Calculated properties

La2Ir2Zn (space group Immm)
functional: DFT-r2SCAN
net magnetic moment μ: 0.0 μB per atom

InBiBr4 (space group I41/a)
functional: DFT-HSE06
theoretical lowest direct bandgap: 2.54 eV

Mn4Sr2GeP3 (space group P4/mmm)
functional: DFT-r2SCAN
N(EF): 0.04 per eV per atom

KBeH3 (space group Immm)
functional: DFT-r2SCAN
mean atomic volume: 20 Å3/atom
measured: KBeH3 (P21/c): volume = 16.82 Å³/atom (diffraction)

NiBaO2 (space group I212121)
functional: r²SCAN+U
largest altermagnetic band splitting: 0.21 eV
average altermagnetic (AM) splitting of opposite-spin bands: 0.040 eV
energy of the lowest non-altermagnetic order relative to the lowest altermagnetic order: 14.9 meV per magnetic atom

TaFeCo2 (space group P4/mmm)
functional: DFT-r2SCAN
net magnetic moment μ: 1.6 μB per atom

BaMgC2O6 (space group P63/m)
functional: DFT-r2SCAN
theoretical energy gap: 4.9 eV

HgNa4P2 (space group R-3m)
functional: r²SCAN+rVV10
crystal density: 3.27 g/cc
E_compound − E_competing phases: -9 meV/atom
atomization energy per atom: 2.22 eV atom⁻¹